DFT results

V3Mo2Pd [P4/mmm], (110) surface, 8.7 Å film by PBEsol → density of states within about 0.2 eV of the Fermi energy 1.050 states/eV per atom
Cd2MgS3 [Cc] by PET-OMat-S (machine-learned potential) → ΔHf -0.90 eV per atom
celestine (SrSO₄) [Pnma], (001) slab, 6.9 Å thick film by PBEsol → specific surface energy 0.38 J/m^2
Fe₅B₂Si [I4/mcm], beryllium replacing silicon (Be_Si), sublattice concentration 1/4 by r²SCAN → density of states within about 0.4 eV of the Fermi energy 0.489 states/eV per atom, spin polarization around the Fermi energy -34.40 %, total spin magnetic moment of the cell 45.43 μ_B, maximum local spin moment 2.589 μ_B
Ba₂MgBi₂ [Cmc2₁], (100) slab, 7.5 Å thick film by HSE06 → electron affinity χ 3.17 eV
NbW₆CN₆ [P3m1] by r²SCAN → density of states within about 0.4 eV of the Fermi energy 0.419 states/eV per atom
TiTa3Nb2C3 [P3m1], neutral Ta-on-Nb antisite (site 1 of 2), 36-atom cell, from the pure elements by HSE06 (remark: doubtful: it includes the strain energy of another functional's geometry) → E_f -0.18 eV
Ca₂PdIn [P4/mmm], neutral calcium-on-palladium antisite defect (Ca_Pd), 32-atom simulation cell by PBEsol → density of states within about 0.4 eV of the Fermi energy 0.571 states/eV per atom
KPdH [Cmcm] by HISS+SOC → calculated electronic band gap 1.93 eV
KZn₄P₃ [R3̄m] by r2SCAN+rVV10 → cell volume per atom 19.6 Å^3/atom; vs measured: volume = 20.19 Å³/atom (200 K, diffraction)
YRe₄Si₂ [P4₂/mnm], (001) slab, 6.2 Å thick film by HSE06 → work function Φ 4.73 eV
LaRh₂SiP [I4mm] by PBEsol → calculated electronic band gap 0.00 eV